Simulation summary

hexagonal-diamond Ge (space group P63/mmc) | PET-MAD-S 1.6 (machine-learned potential) | atomic volume: 23 Å3/atom [lab value: Ge (Fd-3m): volume = 22.63 Å³/atom (diffraction)]
orthorhombic In6P5As (space group C222) | GFN1-xTB (tight binding) | atomic volume: 27 Å3/atom
orthorhombic PbTiS3 (space group Amm2) | MACE-MPA-0 (machine-learned potential) | atomic volume: 23 Å3/atom
rhombohedral MgAg4Cd2Sn (space group R-3m), -0.5% uniaxial strain along [0001] | GGA-PBE | atomic volume: 20 Å3/atom
wurtzite zinc telluride (space group P63mc) | PBEsol+D3 | atomic volume: 27 Å3/atom [lab value: volume = 27.59 Å³/atom (diffraction)]
monoclinic SnGe3S2Se2 (space group Pm), +2.4% uniaxial strain along [010] | rev-vdW-DF2 | atomic volume: 23 Å3/atom
monoclinic Ge9Sn2Si (space group Cm), +0.75% uniaxial strain along [001] | SevenNet-l3i5 (machine-learned potential) | atomic volume: 25 Å3/atom
hexagonal MoWS4 (space group P-6m2) | PBE+D3(BJ) | atomic volume: 17 Å3/atom
GeSiN2O (space group P21), +2.4% biaxial strain in the (001) plane | GGA-PBE | atomic volume: 14 Å3/atom
orthorhombic NaLaZr2O6 (space group Pmma) | CHGNet 0.3.0 (machine-learned potential) | atomic volume: 14 Å3/atom
monoclinic Cd2As3I (space group C2/c), +1.5% biaxial strain in the (001) plane | GGA-PBEsol | atomic volume: 27 Å3/atom [lab value: unstrained Cd2As3I (C2/c): volume = 26.35 Å³/atom (diffraction)]
trigonal W2Mo2Se3Te5 (space group P3m1), -2% uniaxial strain along [0001] | rev-vdW-DF2 | atomic volume: 23 Å3/atom
cinnabar (mercury sulfide) (space group P3221) | r²SCAN+rVV10 | atomic volume: 24 Å3/atom [lab value: volume = 23.55 Å³/atom (diffraction)]
PbHgSSe (space group Pmm2) | MACE-MPA-0 (machine-learned potential) | atomic volume: 28 Å3/atom
wurtzite ZnO (space group P63mc), +1.2% uniaxial strain along [0001] | Tersoff (force field) | atomic volume: 12 Å3/atom [lab value: unstrained ZnO (P63mc): volume = 11.80 Å³/atom (diffraction)]
umangite (Cu3Se2), +1% biaxial strain in the (001) plane | PET-MAD-S 1.6 (machine-learned potential) | atomic volume: 17 Å3/atom [lab value: unstrained Cu3Se2 (P-421m): volume = 17.56 Å³/atom (diffraction)]
rhombohedral NiHgAl4 (space group R-3m), -2% biaxial strain in the (0001) plane | GGA-PBEsol | atomic volume: 17 Å3/atom
rhombohedral Rb2CdSeSO6 (space group R3m) | GGA-PBEsol | atomic volume: 16 Å3/atom
clinocervantite (diantimony tetroxide) | GGA-PBEsol | atomic volume: 13 Å3/atom [lab value: volume = 12.66 Å³/atom (diffraction)]
silver | AM05 | atomic volume: 17 Å3/atom [lab value: volume = 17.05 Å³/atom (293 K, diffraction)]
ZrCoAs (space group P42/mmc) | r²SCAN | atomic volume: 17 Å3/atom
rhombohedral Au2InSnSb2 (space group R3m), -0.75% uniaxial strain along [0001] | PET-OMAD-S (machine-learned potential) | atomic volume: 25 Å3/atom
tetragonal Cr3Mn3Zn2C2 (space group P4mm) | MACE-MPA-0 (machine-learned potential) | atomic volume: 12 Å3/atom
cubic TiNiAl2 (space group Fm-3m) | GGA-PBE | atomic volume: 14 Å3/atom